TbNi2P2 (I4/mmm) by DFT-r2SCAN => volume 13.9 Å³/atom; vs measured: volume = 14.01 Å³/atom (diffraction)
zinc-blende BeS (F-43m) by DD-RSH-CAM => theoretical band gap by DD-RSH-CAM 4.68 eV; vs measured: band gap = 5.5 eV
SmNiSb (P6₃/mmc, #194) by DFT-r2SCAN => density 8.31 g/cm³, energy above competing phases 55 meV/atom, states at Fermi level 0.43 per eV per atom
LiGaSi₂N₄(112) slab (I4̄2m, #121) by DFT-r2SCAN => surface energy 2.45 J/m2
NpTe₂(011) slab (Immm, #71) by RPBE => adsorption energy of H by RPBE 0.64 eV
Mn₃AlC (Pm3̄m, #221) by DFT-r2SCAN => largest atomic moment 2.96 μB, magnetisation 0.00 T, size of the spin polarisation at Fermi level 0.0 %, lead of parallel spins over the best other order -16.3 meV per magnetic atom; vs measured: ordered moment = 1.25 μB (perovskite type, for Mn), saturation moment per atom = 0.75 μB (cubic perovskite)
GaAs–GaP alloy (42% GaP) doped with Zn to 10^19.3 cm⁻³, grown at 1000 °C, anion share 0.6 and a hydrogen partial pressure of 10^−1 bar, with a post-growth anneal at 475 °C by HSE (33% exact exchange) with charged-cell correction => acceptor level 0.0336 eV
Rh7Ga8 (R-3m) by DFT-r2SCAN => density 9.99 g/cm³, energy above competing phases 2 meV/atom, cohesive energy 4.74 eV/atom, states at Fermi level 0.19 per eV per atom